cubic AuMg2Li [No. 225] (wavelength: 633, thickness: 10) was studied in PBEsol, for the best-conducting or the mean polarisation, where its lowest plasmon energy (best-conducting or mean polarization) equals 2.38 eV.
Within r2SCAN, MoTcRh2 [I4/mmm] is found to have a formation energy per atom of -0.16 eV per atom.
KIO3 [P21/m] was studied in r2SCAN, where its formation energy per atom equals -0.96 eV per atom. Measurements on it find a formation enthalpy of -508.2 kJ/mol, or -1.053 eV/atom (monoclinic, 298 K).
Within at 0 K, r²SCAN, monoclinic barium dititanate (BaTi2O5) [No. 5] is found to have a largest clamped electro-optic coefficient of 13.26 pm/V, a largest product of refractive index cubed and clamped Pockels coefficient of 143.2 pm/V and a clamped n³r/ε in the optimal direction (ε parallel to the applied field) of 3.98 pm/V.
rhombohedral ThLaP2 [No. 166] was studied in r²SCAN, from the Fermi surface, where its average plasma frequency ωp equals 4.27 eV.
Within r2SCAN, orthorhombic hafnium titanate (HfTiO4) [No. 30] is found to have a formation energy per atom of -3.56 eV per atom. Measurements on HfTiO4 (orthorhombic alpha-PbO2 type, disordered, Pbcn) find a formation enthalpy of -3.513 eV/atom (powder, 298 K, oxide-melt solution calorimetry with tabulated oxide enthalpies).
monoclinic antimony triiodide (SbI3) [No. 12] was studied in DD-r²SCANH with spin-orbit coupling, where its computed bandgap energy equals 2.30 eV. Measurements on SbI3 (R-3) find a band gap of 2.3 eV.
rhombohedral magnesium carbonate (MgCO3) [No. 155] was studied in r²SCAN, of the electrons alone, at long wavelengths, where its refr. index equals 1.621 and its birefringence δ equals 0.177. When MgCO3 (magnesite, R-3c) is measured, the size of the birefringence is 0.2 (at 589 nm). When MgCO3 (trigonal) is measured, the refractive index is 1.7 (at 589 nm, higher of two listed values).
Within PET-OMAD, LiSrP [P63/mmc] is found to have an isochoric thermal pressure coefficient γV (ML potential, 300 K) of 1.67 MPa/K.
Within r2SCAN, PbWO4 [I41/amd] is found to have a computed bandgap energy of 4.02 eV. In the lab, PbWO4 (scheelite, I41/a) shows a band gap of 3.9 eV.
tetragonal RhYGeH [No. 129] (element: H) was studied in r2SCAN, where its computed bandgap after full hydrogen extraction equals 0.00 eV.
cubic VMnCs2Br6 [No. 225] was studied in r²SCAN+U+rVV10, where its total magnetic moment per atom equals 0.80 μB/atom.